compound	space group	case	theory	remark	result	measured
Au2 Si1 Y3	#123	-	DFT-PBEsol	-	density 8.678 g/cm^3; mean NN distance 3.045 angstrom; unit-cell parameter a 3.531 angstrom; lattice parameter c 10.57 angstrom; Si-site bond length averaged over the 8 nearest neighbours 3.020 angstrom	-
Ag1 Ba2 C1 Cu1	#123	-	DFT-r2SCAN	-	computed E_gap 0.00 eV	-
Al2 Co3 Mn1	#123	-	DFT (LDA)	-	total magnetic moment per atom 0.70 μ_B/atom	-
antiperovskite Mn3SnN	Pm-3m	-	SevenNet-l3i5 (machine-learned potential)	-	mean atomic volume 11.7 Å³ per atom	-
Al3 Ga2 In1 N6	#8	+1.5% biaxial strain in the (001) plane	DFT-r2SCAN	-	computed minimum vertical band gap 2.714 eV	-
At4 La4 Se3 Te1	#8	-	r2SCAN+D4	-	mean atomic volume 40.6 Å³ per atom	-
Al4 As2 P1 Sb1	#82	-	DFT-PBEsol	-	hole eff. mass (directional harmonic avg.) 0.245 m_0; Voigt–Reuss–Hill shear modulus 37.47 GPa; E_VRH 95.36 GPa; c11 104.3 GPa; c12 52.75 GPa	-
Ga1 Mg1 Ni2	#194	-	PET-OMat-S (machine-learned potential)	-	compression modulus 96 GPa	-
NaLiSn2Cl6	R3	-	PET-MAD-S 1.6 (machine-learned potential)	-	c44 4.51 GPa; isotropic Poisson ratio (VRH) 0.273; polycrystalline longitudinal sound velocity 2.345 km/s; transverse sound velocity vt of the polycrystalline aggregate 1.311 km/s; θD^el 142.7 K	-
Mg1 S1 Se1 Te1 Zn2	#1	-	r2SCANh	doubtful: it includes the strain energy of another functional's geometry	ΔH_mix relative to Zn₃SSeTe (Cm) and Mg₃SSeTe (Cm) 18.90 meV/atom	-
KNa2Au3SbP	R3m	+1.6% biaxial strain in the (0001) plane	PET-OMat-S (machine-learned potential)	-	mean atomic volume 26.2 Å³ per atom	-
Ru1 V3	#63	-	r2SCAN+rVV10	-	DOS within ~0.2 eV of EF 0.513 states/eV per atom	-
Hg5 S2 Se3	#44	-	DFT-PBEsol	-	Voigt–Reuss–Hill shear modulus 14.76 GPa; E_VRH 40.60 GPa; isotropic Poisson ratio (VRH) 0.376; polycrystalline longitudinal sound velocity 3.062 km/s; transverse sound velocity vt of the polycrystalline aggregate 1.366 km/s; θD^el 152.2 K	-
Ag1 N1 Ti2 Zr1	#123	+2% uniaxial strain along [110]	DFT-r2SCAN	-	unit-cell parameter a 4.181 angstrom; lattice parameter c 4.436 angstrom; density 6.616 g/cm^3; mean NN distance 2.281 angstrom; minimum first-shell distance around Ag 2.917 angstrom; longest Ag bond length in the first coordination shell 3.048 angstrom	-
Nb2Co	I4/mmm	-	PET-OMat-S (machine-learned potential)	-	softest optical mode frequency at q = 0 (negative if unstable) 127.4 cm⁻¹	-
SnGe3C2	P3m1	-	M06-SX	-	DOS within ~0.2 eV of EF 0.096 states/eV per atom	-
Al1 Ga2 P1 Sb2	#44	-	PET-OMAD-S (machine-learned potential)	-	compression modulus 58 GPa	-
Ag1 Au1 Cs3 I1	#139	-	DFT-r2SCAN	-	εs 8.5	-
Hg1 S2 Sn1	#156	-	RPA@r2SCAN	doubtful: it includes the strain energy of another functional's geometry	ΔHf -0.42 eV per atom	-
In3BP3As	Cm	-	HISS	-	computed minimum vertical band gap 1.031 eV; hole eff. mass (directional harmonic avg.) 0.186 m_0	-
CaSnSe2	P4/mmm	-	MS2	-	mean atomic volume 26.4 Å³ per atom	-
Pt1 V5	#65	-	DFT-PBEsol	-	compression modulus 224 GPa	-
Cu1 Rh3 Y2	#166	-	MACE-MPA-0 (machine-learned potential)	-	softest optical mode frequency at q = 0 (negative if unstable) 68.07 cm⁻¹	-
Lu5C	R-3m	-	DFT-PBEsol	-	mean atomic volume 23.8 Å³ per atom	-
Br1 I3 O4 Y4	#8	-	rVV10	-	ΔHf -3.02 eV per atom	-
ZrIrSb	F-43m	-	DFT-PBEsol	-	me* 0.40 m_0	-
Ti₂CSi MAX phase	-	-	DFT-r2SCAN	-	unit-cell parameter a 3.047 angstrom; lattice parameter c 12.79 angstrom; density 4.386 g/cm^3; mean NN distance 2.257 angstrom; minimum first-shell distance around Si 2.680 angstrom; longest Si bond length in the first coordination shell 2.680 angstrom	a = 3.047, c = 12.804 Å (powder XRD)
Cu1 Sn2	#225	-	MACE-MPA-0 (machine-learned potential)	-	ΔHf 0.03 eV per atom	-
Cu1 Si1 Zn2	#25	on the lattice of CuZn2Al	HSE12s	-	computed E_gap 0.00 eV	-
Ag1 Cd2 Fe1	#123	+2% biaxial strain in the (001) plane	HSE12s	doubtful; without LO-TO splitting	highest Γ-point phonon frequency 163 cm⁻¹	-
rocksalt AgBr	#225	-	DFT-r2SCAN	without LO-TO splitting	highest Γ-point phonon frequency 83 cm⁻¹	highest zone-centre phonon 79 cm⁻¹ (290 K, far-infrared reflection)
Na1 O2 Sb1	#15	-	MACE-MPA-0 (machine-learned potential)	-	mean atomic volume 16.1 Å³ per atom	-